Crystal  Space group  Case  Theory  Remark  Result  observed
RuPt  No. 187  +1.5% equibiaxial strain in (11-20)  r²SCAN  -  unit-cell parameter a 2.776 Å; c lattice constant 4.472 Å; ρ 16.72 g/cc; average nearest-neighbor distance 2.716 Å; minimum first-shell coordination distance d_min of Pt 2.716 Å; d_max from Pt to its first coordination shell 2.776 Å  -
TiNbO4  No. 115  -  GGA-PBEsol  -  unit-cell parameter a 3.449 Å; c lattice constant 5.074 Å; ρ 5.634 g/cc; average nearest-neighbor distance 1.960 Å; minimum first-shell coordination distance d_min of O 1.960 Å; d_max from O to its first coordination shell 1.961 Å  -
GeBiSbSe4  R3m  +1.5% biaxial strain in the (0001) plane  LDA  -  unit-cell parameter a 3.893 Å; c lattice constant 38.05 Å; ρ 7.175 g/cc; average nearest-neighbor distance 2.760 Å; minimum first-shell coordination distance d_min of Se 2.662 Å; d_max from Se to its first coordination shell 3.000 Å  -
ordered Mg0.5Cd0.5Se  No. 156  +1.5% equibiaxial strain in (11-20)  GGA-PBE  -  unit-cell parameter a 4.348 Å; c lattice constant 7.106 Å; ρ 4.269 g/cc; average nearest-neighbor distance 2.633 Å; minimum first-shell coordination distance d_min of Cd 2.673 Å; d_max from Cd to its first coordination shell 2.695 Å  -
Pd3Ni4  R-3m  no spin  GGA-PBE  -  unit-cell parameter a 2.661 Å; c lattice constant 44.29 Å; ρ 10.16 g/cc; average nearest-neighbor distance 2.529 Å  -
face-centered cubic La  -  -  GGA-PBE  -  unit-cell parameter a 5.279 Å; ρ 6.271 g/cc; average nearest-neighbor distance 3.733 Å  a = 5.296 Å (β, fcc), density 6.17 g/cm³ (β (cubic))
WNb2C3  No. 164  +2% equibiaxial strain in (0001)  GGA-PBE  -  unit-cell parameter a 3.208 Å; c lattice constant 7.581 Å; ρ 9.971 g/cc; average nearest-neighbor distance 2.232 Å; minimum first-shell coordination distance d_min of W 2.212 Å; d_max from W to its first coordination shell 2.212 Å  -
MnFe2Ni  C2/m  +1% biaxial strain in the (001) plane  GGA-PBEsol  doubtful  unit-cell parameter a 8.244 Å; b-axis length 2.454 Å; c lattice constant 4.224 Å; ρ 8.905 g/cc; average nearest-neighbor distance 2.434 Å; minimum first-shell coordination distance d_min of Ni 2.442 Å  -
CoNiGeSi  No. 4  +3% uniaxial deformation along [010]  GGA-PBEsol  -  unit-cell parameter a 4.473 Å; b-axis length 4.633 Å; c lattice constant 4.476 Å; ρ 7.817 g/cc; average nearest-neighbor distance 2.344 Å; minimum first-shell coordination distance d_min of Ge 2.364 Å  -
TaMo2  No. 69  +0.75% equibiaxial strain in (001)  GGA-PBE  -  unit-cell parameter a 3.229 Å; b-axis length 4.631 Å; c lattice constant 13.37 Å; ρ 12.39 g/cc; average nearest-neighbor distance 2.722 Å; minimum first-shell coordination distance d_min of Mo 2.692 Å  -
In5AlN6  No. 8  -  GGA-PBEsol  -  unit-cell parameter a 12.74 Å; b-axis length 3.455 Å; c lattice constant 8.214 Å; ρ 6.508 g/cc; average nearest-neighbor distance 2.063 Å; interaxial angle β in the conventional cell 104.9 °  -
LiB  No. 194  -  r²SCAN  -  unit-cell parameter a 4.017 Å; c lattice constant 3.097 Å; ρ 1.362 g/cc; average nearest-neighbor distance 1.934 Å  -
Pb2TiSiO6  No. 123  under an applied pressure of 2.5 GPa  GGA-PBE  -  unit-cell parameter a 5.374 Å; c lattice constant 3.924 Å; ρ 8.592 g/cc; average nearest-neighbor distance 2.029 Å; minimum first-shell coordination distance d_min of Pb 2.687 Å; d_max from Pb to its first coordination shell 2.733 Å  -
cubic CaZrO3  No. 221  under an applied pressure of 3 GPa  GGA-PBEsol  -  unit-cell parameter a 4.072 Å; ρ 4.411 g/cc; average nearest-neighbor distance 2.204 Å; minimum first-shell coordination distance d_min of Ca 2.879 Å; d_max from Ca to its first coordination shell 2.879 Å; volumetric strain -1.719 %  CaZrO3 (Pm-3m) at ambient pressure: a = 4.02 Å (diffraction); CaZrO3 (perovskite type, Pnma) at ambient pressure: density 4.621 g/cm³ (X-ray cell volume)
ordered Sn0.2Ge0.8Te  No. 8  +2.4% equibiaxial strain in (001)  r²SCAN  -  unit-cell parameter a 7.530 Å; b-axis length 21.77 Å; c lattice constant 4.380 Å; ρ 5.863 g/cc; average nearest-neighbor distance 2.860 Å; minimum first-shell coordination distance d_min of Te 2.823 Å  -
Hf2Ag  No. 139  under an applied pressure of 1.5 GPa  GGA-PBEsol  -  unit-cell parameter a 3.166 Å; c lattice constant 11.73 Å; ρ 13.13 g/cc; average nearest-neighbor distance 2.954 Å  -
ordered Hf0.5Zr0.5Se2  No. 7  -1% equibiaxial strain in (010)  GGA-PBE  -  unit-cell parameter a 6.353 Å; b-axis length 6.767 Å; c lattice constant 6.419 Å; ρ 7.048 g/cc; average nearest-neighbor distance 2.656 Å; minimum first-shell coordination distance d_min of Zr 2.608 Å  -
Sb2S3  No. 12  -  PBE+D3(BJ)  -  unit-cell parameter a 14.01 Å; b-axis length 3.796 Å; c lattice constant 9.002 Å; ρ 4.734 g/cc; average nearest-neighbor distance 2.514 Å; interaxial angle β in the conventional cell 95.64 °  Sb2S3 (Pnma): density 4610 kg/m³
LaZn2  No. 74  -  r²SCAN  -  unit-cell parameter a 4.675 Å; b-axis length 7.627 Å; c lattice constant 7.418 Å; ρ 6.773 g/cc; average nearest-neighbor distance 2.794 Å; minimum first-shell coordination distance d_min of Zn 2.620 Å  a = 4.689, b = 7.638, c = 7.593 Å (diffraction, on the paper's own axes)
ordered In0.25Al0.75P  No. 156  +1% equibiaxial strain in (11-20)  GGA-PBE  -  unit-cell parameter a 3.987 Å; c lattice constant 13.17 Å; ρ 2.952 g/cc; average nearest-neighbor distance 2.420 Å; minimum first-shell coordination distance d_min of P 2.395 Å; d_max from P to its first coordination shell 2.591 Å  -
MoN  No. 194  +1.5% equibiaxial strain in (0001)  GGA-PBE  -  unit-cell parameter a 2.901 Å; c lattice constant 11.30 Å; ρ 8.870 g/cc; average nearest-neighbor distance 2.176 Å; minimum first-shell coordination distance d_min of Mo 2.161 Å; d_max from Mo to its first coordination shell 2.221 Å  unstrained MoN (hexagonal): density 9.2 g/cm³ (298 K)
3R-MoSSe  No. 160  +2% equibiaxial strain in (0001)  PBE+D3(BJ)  -  unit-cell parameter a 3.281 Å; c lattice constant 18.25 Å; ρ 6.059 g/cc; average nearest-neighbor distance 2.459 Å; minimum first-shell coordination distance d_min of Mo 2.420 Å; d_max from Mo to its first coordination shell 2.537 Å  -
SrZrC2I2  No. 8  +0.8% equibiaxial strain in (001)  PBE+D3(BJ)  -  unit-cell parameter a 7.299 Å; b-axis length 3.888 Å; c lattice constant 10.38 Å; ρ 5.159 g/cc; average nearest-neighbor distance 2.277 Å; minimum first-shell coordination distance d_min of Zr 2.194 Å  -
SnCdS2  No. 99  under an applied pressure of 0.5 GPa  rev-vdW-DF2  -  unit-cell parameter a 5.016 Å; c lattice constant 3.793 Å; ρ 5.137 g/cc; average nearest-neighbor distance 2.643 Å; minimum first-shell coordination distance d_min of Cd 2.586 Å; d_max from Cd to its first coordination shell 2.586 Å  -
HfTiO4  R-3m  -  r²SCAN  -  unit-cell parameter a 3.500 Å; c lattice constant 16.88 Å; ρ 8.079 g/cc; average nearest-neighbor distance 2.098 Å  HfTiO4 (Pbcn): density 7.21 g/cm³
ordered Cd0.5Zn0.5S0.5Se0.5  No. 156  -  GGA-PBEsol  -  unit-cell parameter a 4.015 Å; c lattice constant 6.730 Å; ρ 5.105 g/cc; average nearest-neighbor distance 2.441 Å  -
Co4Ga2O7  No. 194  -  PBE+U  -  unit-cell parameter a 3.254 Å; c lattice constant 33.00 Å  -
half-Heusler LaPtBi  -  -  GGA-PBE  -  unit-cell parameter a 6.968 Å; ρ 10.66 g/cc; average nearest-neighbor distance 3.017 Å  a = 6.83 Å
SnPt2Se6  -  two-dimensional structure  GGA-PBEsol  -  unit-cell parameter a 3.738 Å; b-axis length 19.31 Å; average nearest-neighbor distance 2.519 Å; thickness d from the bottommost to the topmost atom 3.014 Å; minimum first-shell coordination distance d_min of Se 2.492 Å; d_max from Se to its first coordination shell 2.700 Å  -
ordered In0.5Ga0.5P0.5Sb0.5  No. 160  +1.5% equibiaxial strain in (0001)  GGA-PBEsol  -  unit-cell parameter a 4.303 Å; c lattice constant 20.58 Å; ρ 5.092 g/cc; average nearest-neighbor distance 2.490 Å; minimum first-shell coordination distance d_min of Ga 2.358 Å; d_max from Ga to its first coordination shell 2.641 Å  -
InGaAlAs3  No. 8  +1% uniaxial deformation along [001]  GGA-PBEsol  -  unit-cell parameter a 13.60 Å; b-axis length 4.091 Å; c lattice constant 5.867 Å; ρ 4.920 g/cc; average nearest-neighbor distance 2.482 Å; minimum first-shell coordination distance d_min of As 2.452 Å  -
Hf4Ti3N7  R-3m  +4.5% uniaxial strain along [0001]  r²SCAN  -  unit-cell parameter a 3.092 Å; c lattice constant 55.57 Å; ρ 10.35 g/cc; average nearest-neighbor distance 2.209 Å; minimum first-shell coordination distance d_min of Hf 2.239 Å; d_max from Hf to its first coordination shell 2.268 Å  -